Calculated properties

BaAgZn (P63/mmc)
functional: r2SCAN
formation energy: -0.2 eV/atom

SnZr$_2$O$_5$ (Cmmm, No. 65)
functional: HSE06
calculated band gap: 1.7 eV

CdErCsTe$_3$ (Cmcm, No. 63), (130) surface
functional: r2SCAN+rVV10
surface energy: 0.4 J/m2

TiDySbO$_6$ (Pna2$_1$, No. 33), (210) surface
functional: r2SCAN
surface energy: 1.3 J/m2

NiMg$_3$O$_4$ (Pm$\bar{3}$m, No. 221)
functional: r2SCAN
bulk modulus: 179 GPa

β-YF$_3$
functional: QSGW with the vertex
band gap by QSGW with the vertex: 13.70 eV
least direct gap by QSGW with the vertex: 13.70 eV

Al$_3$GaN$_4$ (Pm, No. 6)
functional: G0W0 from r2SCAN, with spin-orbit coupling where it matters, averaged at 300 K, over all directions
mean hole mass by G0W0: 1.71 mₑ

Ti$_2$Er$_2$O$_7$ pyrochlore
functional: r2SCAN
bulk modulus: 211 GPa
observed: bulk modulus = 220 GPa (cubic pyrochlore, powder, high-pressure XRD equation of state)

Ti$_4$HfN$_4$ (I4/m, No. 87)
functional: the Boltzmann equation for a metal (r2SCAN, scaled by Ziman's formula, with PBEsol's spin-orbit correction)
phonon-limited resistivity at 77 K by Ziman's formula in r2SCAN, with any correction for spin-orbit coupling: 3.34 μΩ cm

Ru2HfGe (Fm-3m)
functional: r2SCAN
formation energy: -0.7 eV/atom

Zn2SiTe4 (I-42m)
functional: r2SCAN
formation energy: -0.4 eV/atom

Pd$_{14}$Ag$_2$Te$_9$ (I4/m, No. 87)
functional: PBEsol
volume: 19 Å³/atom
observed: volume = 18.98 Å³/atom (diffraction)

GaCo$_4$Fe (P3m1, No. 156)
functional: r2SCAN, from the optical spectrum
plasma energy of the free electrons: 6.19 eV

ZrIn$_2$Se$_3$ (P2$_1$/m, No. 11), (100) surface
functional: r2SCAN
surface energy: 0.1 J/m2

nitratine (NaNO$_3$)
functional: r2SCAN+rVV10
bulk modulus: 36 GPa
observed: bulk modulus = 26.7 GPa

Be$_2$CaN$_2$ (I4/mcm, No. 140), gap: G0W0, wavelength: 1310, height: 262
functional: r2SCAN with the gap of G0W0 from r2SCAN, with independent particles
highest principal refractive index at 1310 nm: 2.10

spinel Ga$_2$ZnO$_4$ (Fd$\bar{3}$m, No. 227)
functional: HSE06, on the structure from r2SCAN
electronic permittivity in HSE06: 3.65
observed: electronic permittivity = 3.78 (single crystal, infrared ellipsometry)

CrLiNaO$_4$ (Cmcm, No. 63)
functional: r2SCAN+U
density: 2.80 g/cm³
energy above competing phases: 11 meV/atom

ScNi2 (Fd-3m), (210) surface, no spin
functional: r2SCAN
surface energy: 2.1 J/m2

CuZr$_4$P (P4/mcc, No. 124)
functional: r2SCAN
calculated band gap: 0.0 eV

argutite (GeO$_2$)
functional: r2SCAN+rVV10
bulk modulus: 259 GPa
observed: bulk modulus = 265 GPa (rutile type, K' fixed at 4, high-pressure X-ray diffraction)

Zr5Sn3Si (P63/mcm), (10-10) surface
functional: r2SCAN+rVV10
surface energy: 1.7 J/m2

Al$_2$Sc$_6$C (Fm$\bar{3}$m, No. 225)
functional: isotropic Eliashberg theory in r2SCAN
superconducting temperature by isotropic Eliashberg theory: 0.0 K

AgPdMg$_2$ (P4/mmm, No. 123)
functional: r2SCAN
shear modulus: 32 GPa
Young's modulus: 84 GPa